Computed values

HISS+SOC predicts that MgSSeSn [P-4m2] has a volume of 29.6 Å³/atom.
PBEsol predicts that 2H-CSi [P63mc] (ε_[1-100] = +0.8%, uniaxial) has a volume of 10.4 Å³/atom. As measured, unstrained CSi (P63mc) has a volume of 10.34 Å³/atom (diffraction).